DFT results

Formula & Symmetry & Case & Method & Remark & Formation energy [eV per atom] & measured \\
\hline
cotunnite-type stannous chloride & Pnma & - & SCAN & - & -1.13 & formation enthalpy = -325.1 kJ/mol (298 K, tabulated standard enthalpy of formation) \\
C15 HfCo$_{2}$ & Fd$\bar{3}$m & - & optB86b-vdW & - & -0.39 & formation enthalpy = -118 kJ/mol, or -0.408 eV per atom (by direct synthesis calorimetry) \\
monoclinic Rb$_{3}$Nb$_{2}$AsSe$_{11}$ & Cc & - & DFT (r2SCAN) & - & -0.88 & - \\
monoclinic W$_{10}$O$_{29}$ & P2/m & - & rVV10 & - & -2.32 & formation enthalpy = -16200 kJ/mol for W20O58, or -2.15 eV/atom (monoclinic) \\
huanzalaite (magnesium tungstate) & - & - & r2SCAN+D4 & - & -2.70 & formation enthalpy = -345.2 kcal/mol (298 K) \\
trigonal palladium ditelluride (PdTe$_{2}$) & P$\bar{3}$m1 & - & RPBE & - & -0.28 & formation enthalpy = -0.2617 eV/atom (298.15 K, solution calorimetry) \\
rock-salt tin telluride & Fm$\bar{3}$m & r2SCAN+rVV10 optimized structure & RPA & from white Sn & -0.30 & formation enthalpy = -60.67 kJ/mol \\
monoclinic tetrahydroxydiboron (H$_{4}$B$_{2}$O$_{4}$) & P2$_{1}$/c & - & vdW-DF3-opt2 & - & -1.43 & H4B2O4 (phase not stated): formation enthalpy = -335.6 kcal/mol (single crystal, 298 K, reaction calorimetry) \\
YRh2 & Fd-3m & - & MACE-MPA-0 (a learned potential that was trained on PBE), at its own relaxed structure and not DFT's & - & -0.74 & formation enthalpy = -196.2 kJ/mol (powder, direct synthesis calorimetry at 1473 K) \\
Cr3Si-type V$_{3}$Ge & - & - & PBE+D3 & - & -0.38 & formation enthalpy = -141.2 kJ/mol (cubic, 298 K) \\
orthorhombic α-copper(I) thiocyanate & - & - & revTPSS & - & 0.28 & - \\
tetragonal barium manganese arsenide (BaMn$_{2}$As$_{2}$) & I4/mmm & - & B3LYP & - & -1.00 & - \\
OsSe2 & Pa-3 & - & DFT (PBEsol) & - & -0.24 & formation enthalpy = -136 kJ/mol (powder, 298 K, torsion effusion decomposition pressures) \\
cubic perovskite calcium zirconate & - & - & RPBE & - & -2.96 & CaZrO3 (Pnma): formation enthalpy = -1767 kJ/mol (298 K, Kubaschewski's thermochemical tables) \\
tetragonal zinc bromide (ZnBr$_{2}$) & I4$_{1}$/acd & - & vdW-DF3-opt2 & - & -0.87 & formation enthalpy = -328.65 kJ/mol (298.15 K) \\
CaC2-type strontium carbide & - & - & LAK & - & -0.12 & formation enthalpy = -84 kJ/mol (tetragonal) \\